Computed values

* palladium(II) selenate in C2/c, monoclinic: revPBE calculated electronic band gap 1.0 eV
* InN2Zr2 in I4/mmm, tetragonal, under an applied pressure of 2 GPa: PET-OMat-S (machine-learned potential) (remark: without LO-TO splitting) top zone-centre optical mode 603 1/cm
* SeTeTi, nanosheet: PET-MAD-S 1.6 (machine-learned potential) ΔEf -1.1 eV per atom
* SSe3Zr2, nanosheet, +1.5% in-plane biaxial strain: LDA electron affinity χ 5.4 eV
* 3R-molybdenum(IV) sulfide in R3m, rhombohedral, under biaxial strain of +1.5% in the (0001) plane: SevenNet-l3i5+D3(BJ) (machine-learned potential) lowest optical phonon frequency at Γ (imaginary shown as negative) 247.4 1/cm
* Ni6InAs in P4/mmm, -0.5% biaxial strain in the (001) plane: GGA-PBE strain energy 0.458 meV per atom, average in-plane normal stress (+ tensile, − compressive) -1.089 GPa
* half-Heusler TaFeSb in F-43m, -3% uniaxial strain along [110]: LDA+SOC (remark: doubtful) electron effective mass 0.33 m_e
* SnSi3 in P3m1, +1.2% uniaxial strain along [1-100]: r²SCAN lowest optical phonon frequency at Γ (imaginary shown as negative) 72.99 1/cm
* ZrS3 in P21/m: GFN1-xTB (tight binding) (remark: doubtful: it relaxed to a cell whose proportions differ from the given one's by over 8%) cell volume per atom 19 Å^3/atom
* 1T-titanium(IV) selenide in P-3m1, trigonal: LDA DOS near EF (about ±0.2 eV) 0.329 states/eV per atom, Fermi-surface average of vF 4.258 10⁵ m/s
* InBAl2Sb4 in Pm: LDA lowest optical phonon frequency at Γ (imaginary shown as negative) 30.40 1/cm
* FeMnPd6 in Fm-3m, cubic, under biaxial strain of +3% in the (001) plane: GGA-PBE net magnetization 1.1 μB per atom
* Ba2NbO6Ru in P4/mmm, tetragonal: LDA (VWN) DOS near EF (about ±0.2 eV) 0.465 states/eV per atom, maximum spin magnetic moment on a single atom 0.001 μB
* CMgSeSn in R3m, rhombohedral, under uniaxial strain of -0.8% in the [11-20] direction: LDA cell volume per atom 21 Å^3/atom
* CuF6GaNi in P321, trigonal: PBE+U calculated band gap on the k-point mesh, which may exceed the true gap (0 if below 0.1 eV) 0.00 eV
* Cu3GaIn2O6 in P-3m1, trigonal: GGA-PBEsol theoretical density 6.349 g/cc, mean nearest-neighbor separation 1.905 angstrom, unit-cell parameter a 3.196 angstrom, lattice parameter c 17.33 angstrom, mean Ga-site bond distance (CN = 6) 2.067 angstrom
* BaO6PbSn2 in P4/mmm, tetragonal, under uniaxial strain of -0.5% in the [001] direction: r²SCAN mean transverse normal strain 0.122 %
* CoNiRuSi6 in P3m1, trigonal, under an applied pressure of 4.5 GPa: BLYP calculated electronic band gap 0.0 eV
* Ni3Au3Sn2 in Pm: GGA-PBEsol DOS near EF (about ±0.2 eV) 0.507 states/eV per atom
* Ge3C in P-4m2, -1% uniaxial strain along [100]: GGA-PBE cell volume per atom 18 Å^3/atom
* AlB2Fe2 MAB phase: MACE-MPA-0 (machine-learned potential) cell volume per atom 9 Å^3/atom; vs measured: volume 9.28 Å³/atom (diffraction)
* AgAs2EuPd in P4/nmm, tetragonal: MACE-MPA-0 (machine-learned potential) lowest optical phonon frequency at Γ (imaginary shown as negative) 37.10 1/cm
* CrGe2Hg2 in Imm2, orthorhombic: r²SCAN DOS near EF (about ±0.2 eV) 0.291 states/eV per atom, spin polarization near the Fermi level 25.48 %, maximum spin magnetic moment on a single atom 3.988 μB
* Ge5Si3 in Cm, monoclinic: GGA-PBEsol cell volume per atom 22 Å^3/atom
* Cd2MgS4Zn in Cm, monoclinic: PET-OMat-S (machine-learned potential) ΔEf -0.9 eV per atom
* Al4CaSi4Sr in P2/m, monoclinic, under biaxial strain of -2% in the (001) plane: GGA-PBE d_max from Al to its first coordination shell 2.603 angstrom, εzz (z normal to the (001) plane) 1.157 %
* L12 AuPd3, under biaxial strain of +2% in the (110) plane: r²SCAN DOS near EF (about ±0.2 eV) 1.189 states/eV per atom, strain energy 9.675 meV per atom, average in-plane normal stress (+ tensile, − compressive) 4.904 GPa
* Pb2ZnBr6 in I4/mmm, on the lattice of Pb2ZnCl6: r²SCAN+rVV10 calculated smallest direct gap 2.863 eV
* CdTe2Zn in P3m1, trigonal: GGA-PBE electron effective mass 0.06 m_e
* cubic potassium cadmium trifluoride in Pm-3m, cubic: GGA-PBE cell volume per atom 18 Å^3/atom; vs measured: KCdF3 (Pnma): volume 16.13 Å³/atom (diffraction)
* calcium manganate in Pm-3m, cubic: r²SCAN unit-cell parameter a 3.727 angstrom, theoretical density 4.586 g/cc, mean nearest-neighbor separation 2.018 angstrom, shortest Mn–X distance (X in the first shell) 1.864 angstrom, d_max from Mn to its first coordination shell 1.864 angstrom
* Hg2S6SeZn5 in R3m, rhombohedral: SevenNet-l3i5 (machine-learned potential) stiffness matrix element C44 17.41 GPa